Y6Al2N in Fm-3m, no. 225 by LAK → cell volume per atom 25.4 Å³ per atom
NiAg7 in Fm-3m, no. 225 by PBEsol → compression modulus 129 GPa
MgZn3S4 in Pmm2, no. 25 by HSE06 → computed VBM–CBM gap 3.59 eV [expt.: Zn0.75Mg0.25S (alloy, P63mc): band gap = 3.95 eV (film, 300 K, optical transmission)]
ZrSn3Se8 in P2/m by r²SCAN+D3(BJ) → Zr-site bond length averaged over the 6 nearest neighbours 2.705 Å
MgLa2FeS6 in R-3 by HSE06 → computed VBM–CBM gap 0.00 eV
HfTa2CN2 in Immm, no. 71 by PET-OMat-S (machine-learned potential) → compression modulus 283 GPa
W2Mn3CoGa2 in I4mm, no. 107 by r2SCAN → cell volume per atom 12.6 Å³ per atom
InGa4PAs4 in R3m, no. 160, (0001) in-plane biaxial strain of +1.5%, no out-of-plane cell relaxation by r²SCAN+D4 → computed VBM–CBM gap 0.48 eV
SnSiGe2 in Pmc21, no. 26 by HISS → cell volume per atom 24.3 Å³ per atom
K3LuTa2O8 in P-3m1, no. 164 by PBEsol → CBM effective mass 0.53 m₀
RbCdIrBr4Cl2 in C2, no. 5, +1.2% isotropic strain within the (100) plane by ωB97X → computed VBM–CBM gap 8.37 eV
Al2In3NAs4 in Cm, no. 8 by MACE-MPA-0 (machine-learned potential) → speed of sound (longitudinal, polycrystalline) 4.550 km/s, polycrystalline transverse sound velocity 2.315 km/s, Debye temperature from elastic wave velocities 268.9 K